Computed values

When Lu2SbO2 in I4/mmm is calculated with MACE-MPA-0 (machine-learned potential), the V/N is 18 Å^3/atom.

We ran r²SCAN on Sc8Zr2ZnHg in I4/mmm (+1% [110] uniaxial strain) and found that its lowest zone-centre optic mode frequency (negative when imaginary) is 59.48 cm^-1.

We ran HSE06 on BaSr2CaSe4 in Cmmm ((010)-plane biaxial strain: +1.5%) and found that its calculated Eg (direct) is 2.967 eV.

When Ga3PAs2 in P6_3mc is calculated with PBEsol, the calculated Eg (direct) is 0.740 eV.

We ran MACE-MPA-0 (machine-learned potential) on Ag3BiSe4 in C2/m and found that its Voigt–Reuss–Hill shear modulus is 11.32 GPa, its Young's modulus E in the Hill approximation is 31.49 GPa, its ν_VRH is 0.391, its polycrystalline P-wave velocity is 2.926 km/s, its isotropic aggregate VS is 1.237 km/s and its ΘD (elastic) is 144.7 K.

When ZrNiCuAl in P-3m1 is calculated with EAM (force field), the Voigt–Reuss–Hill shear modulus is 24.50 GPa, the Young's modulus E in the Hill approximation is 68.21 GPa, the total-energy difference E − E_F-43m is 81.86 meV per atom, the ν_VRH is 0.392, the polycrystalline P-wave velocity is 4.634 km/s and the isotropic aggregate VS is 1.951 km/s.

We ran PET-OMat-S (machine-learned potential) on Ti2V3Mn in R-3m (remark: without LO-TO splitting) and found that its maximum zone-center phonon frequency (no LO-TO splitting) is 377 cm^-1.

When Ag4SrPbO4 in C2 is calculated with r²SCAN, the isotropic aggregate VS is 1.258 km/s and the ΘD (elastic) is 161.3 K.

We ran PBEsol on Mn2FePb in P4/mmm and found that its isotropic aggregate VS is 2.341 km/s and its ΘD (elastic) is 317.5 K.

When Pd2CuAl in I4/mmm is calculated with PBEsol, the ΘD (elastic) is 370.1 K.

We ran HSE06 on Pb3CdSTe3 in R3m and found that its calculated Eg (direct) is 1.144 eV and its mh* (harmonic average over directions) is 0.288 mₑ.

We ran HSE06+BSE on LiAgTaNbO6 in R3 and found that its binding energy of the first direct exciton is 0.460 eV, its energy of the first bright exciton is 3.426 eV and its n_BSE(589 nm) is 2.356.

When HfTa2W3C6 in P4mm is calculated with LDA (remark: doubtful: it includes the strain energy of another functional's geometry), the formation energy per atom is -0.3 eV atom⁻¹.

We ran PET-OMat-S+D3(BJ) (machine-learned potential) on K2ZnSiTe4 in I-42m and found that its c44 is 12.17 GPa, its maximum zone-centre vibrational frequency of the computational cell is 348.6 cm^-1, its ν_VRH is 0.244, its polycrystalline P-wave velocity is 2.848 km/s, its isotropic aggregate VS is 1.657 km/s and its ΘD (elastic) is 175.2 K.

When PbO in Pnma ((100)-plane biaxial strain: -3%) is calculated with r2SCANh, the calculated energy band gap is 2.5 eV. Measurements on unstrained PbO (α-PbO litharge, tetragonal, P4/nmm) find a band gap of 1.92 eV.

When Li4CuNBrCl in Imm2 is calculated with r2SCAN+D3(BJ), the V/N is 16 Å^3/atom.

We ran SOGGA on PbRuTeO6 in P312 and found that its K0 is 102 GPa.

We ran optB86b-vdW on HfSe in P6_3/mmc and found that its mean density of states in a window of roughly ±0.2 eV centred on EF is 0.288 states/eV per atom and its mean Fermi speed is 5.255 10⁵ m/s.

We ran PBEsol on Mg2TiO4 in C2/m (on the lattice of Mg2HfO4) (remark: without LO-TO splitting) and found that its maximum zone-center phonon frequency (no LO-TO splitting) is 637 cm^-1. In the lab, unstrained Mg2TiO4 (alloy, Fd-3m) shows a highest zone-centre phonon of 728 cm⁻¹ (Raman spectroscopy).

When pyrite-type MgSe2 in Pa-3 is calculated with r²SCAN, the calculated energy band gap is 2.1 eV.

We ran r²SCAN on ordered Ba0.5Sr0.5Zn in P4/mmm and found that its electron-phonon resistivity at 300 K is 31 μΩ cm.

When CaGeI4 in C2/m is calculated with r2SCAN+rVV10, the V/N is 38 Å^3/atom.

When Y3PdAg2 in P4/mmm (under an applied pressure of 1.5 GPa) is calculated with LDA, the mean density of states in a window of roughly ±0.2 eV centred on EF is 0.727 states/eV per atom.

When Ga2AlN3 in I-4m2 is calculated with PBEsol on HSE06 bands + SOC, the basal-plane hole mobility at room temperature is 83.86 cm²/(V s), the hole mobility parallel to c at room temperature is 68.46 cm²/(V s), the ⟨μh⟩ in the strained plane (300 K) is 76.16 cm²/(V s) and the p-type carrier mobility at room temperature, perpendicular to the plane of applied strain is 83.86 cm²/(V s).